Simulation summary

HSE06 predicts that the Pt5Ag (1 1 0) surface [P4/mmm] (film 3.9 angstroms in thickness) has an electronic density of states near the Fermi level (within about 0.2 eV) of 0.779 states/eV per atom.
SCAN+rVV10 gives Ru2PtAl3 [P4/mmm] an electronic density of states near the Fermi level (within about 0.2 eV) of 0.433 states/eV per atom.
HSE06 predicts that ZrCu2Si2 [I4/mmm] has an electronic density of states near the Fermi level (within about 0.2 eV) of 0.206 states/eV per atom.
vdW-DF2 gives a slab model of the (11-20) surface of TiZnGa (thickness ≈ 8 Å, Pb substituted for the outermost Ga) an electronic density of states near the Fermi level (within about 0.2 eV) of 0.626 states/eV per atom.
HISS gives the Y2PdGa (1 1 0) surface [P4/mmm] (film 12.4 angstroms in thickness) (remark: doubtful) an electronic density of states near the Fermi level (within about 0.2 eV) of 0.466 states/eV per atom.
vdW-DF-cx predicts that the (111) surface of VRu3 [Pm-3m] (13.0 Å film) has an electronic density of states near the Fermi level (within about 0.2 eV) of 1.100 states/eV per atom.
SG4 predicts that the MgNi2In4 (10-11) surface [R-3m] (film 11.1 angstroms in thickness) has an electronic density of states near the Fermi level (within about 0.2 eV) of 0.561 states/eV per atom.
HSE06 gives the Ni2AgIn (10-10) surface [P-3m1] (film 14.6 angstroms in thickness) an electronic density of states near the Fermi level (within about 0.2 eV) of 0.348 states/eV per atom.
r2SCAN+SOC gives Ti2Mo2Rh [I4/mmm] an electronic density of states near the Fermi level (within about 0.2 eV) of 0.402 states/eV per atom.
MGGAC predicts that the Heusler HfPd2Al (1 1 0) surface [Fm-3m] (film 9.0 angstroms in thickness) has an electronic density of states near the Fermi level (within about 0.2 eV) of 0.544 states/eV per atom.
r2SCAN+rVV10 gives the trinickel silicide (1 0 0) surface [I4/mmm] (film 8.7 angstroms in thickness) an electronic density of states near the Fermi level (within about 0.2 eV) of 1.042 states/eV per atom.
HSE06 gives the PdAg2 (0 0 1) surface [I4/mmm] (film 17.8 angstroms in thickness) an electronic density of states near the Fermi level (within about 0.2 eV) of 0.279 states/eV per atom.
optB88-vdW gives the (001) surface of Y2Pt6Al [C2/m] (6.0 Å film) an electronic density of states near the Fermi level (within about 0.2 eV) of 0.584 states/eV per atom.
PBEsol predicts that Mg2Sc2Ag3 [R-3m] has an electronic density of states near the Fermi level (within about 0.2 eV) of 0.550 states/eV per atom.
PBEsol predicts that the LaIrAl3 (1 0 0) surface [I4mm] (film 6.4 angstroms in thickness) has an electronic density of states near the Fermi level (within about 0.2 eV) of 0.691 states/eV per atom.
LDA gives LaFeSn3 [I4mm] an electronic density of states near the Fermi level (within about 0.2 eV) of 0.532 states/eV per atom.
PBEsol predicts that Ta5W3 [P4/mmm] has an electronic density of states near the Fermi level (within about 0.2 eV) of 0.879 states/eV per atom.
r²SCAN predicts that the Co5GeSi4 (1 1 0) surface [P4/m] (film 9.1 angstroms in thickness) has an electronic density of states near the Fermi level (within about 0.2 eV) of 0.471 states/eV per atom.
r2SCAN+SOC predicts that the Pt4CuGa (1 0 0) surface [C2/m] (film 16.5 angstroms in thickness) has an electronic density of states near the Fermi level (within about 0.2 eV) of 0.611 states/eV per atom.
HSE06 predicts that the NbW2Mo (1 1 0) surface [F-43m] (film 11.2 angstroms in thickness) (remark: doubtful) has an electronic density of states near the Fermi level (within about 0.2 eV) of 0.504 states/eV per atom.
PBEsol predicts that the (110) surface of CoNi5Cu4 [P4/mmm] (3.5 Å film) has an electronic density of states near the Fermi level (within about 0.2 eV) of 1.495 states/eV per atom and a largest local magnetic moment (spin contribution) of 1.907 Bohr magnetons.
PBEsol gives a slab model of the (001) surface of Ba3Au2Ge4 (≈9-Å-thick layer, indices in the ordered crystal's lattice basis) an electronic density of states near the Fermi level (within about 0.2 eV) of 0.707 states/eV per atom.
r²SCAN predicts that Ba2Cd [I4/mmm] has an electronic density of states near the Fermi level (within about 0.2 eV) of 0.992 states/eV per atom and a mean Fermi speed of 4.308 10⁵ m/s.
r2SCAN+SOC gives BaAuSn [Imm2] an electronic density of states near the Fermi level (within about 0.2 eV) of 0.317 states/eV per atom.
TM gives Ti4W [P21/m] an electronic density of states near the Fermi level (within about 0.2 eV) of 1.355 states/eV per atom.
HSE06+D3(BJ) predicts that a sheet of Ta3WSe8 [Cm] (2 layers) has an electronic density of states near the Fermi level (within about 0.2 eV) of 0.324 states/eV per atom.
LDA gives the TiRuSi (1 0 0) surface [Pnma] (film 12.1 angstroms in thickness) an electronic density of states near the Fermi level (within about 0.2 eV) of 0.788 states/eV per atom.
PBEsol gives the Nb4CrSi3 (1 0 1) surface [I4/mcm] (film 8.8 angstroms in thickness) an electronic density of states near the Fermi level (within about 0.2 eV) of 0.673 states/eV per atom.
HSE06 predicts that ErPd2Si2 [I4/mmm] has an electronic density of states near the Fermi level (within about 0.2 eV) of 0.384 states/eV per atom, a spin polarization near E_F of -4.52 % and a largest local magnetic moment (spin contribution) of 3.022 Bohr magnetons. Measurements on it find an ordered moment of 8.2 μB (for Er, 166Er Mössbauer hyperfine field).
HSE06 gives the (100) surface of LuPd2Si [Pnma] (7.1 Å film) an electronic density of states near the Fermi level (within about 0.2 eV) of 0.608 states/eV per atom.
r²SCAN gives the Au6Ag5In (0 0 1) surface [Immm] (film 18.2 angstroms in thickness) an electronic density of states near the Fermi level (within about 0.2 eV) of 0.277 states/eV per atom.
PBEsol predicts that MnNiSn [P63/mmc] has an electronic density of states near the Fermi level (within about 0.2 eV) of 0.712 states/eV per atom, a spin polarization near E_F of -31.61 % and a largest local magnetic moment (spin contribution) of 3.148 Bohr magnetons.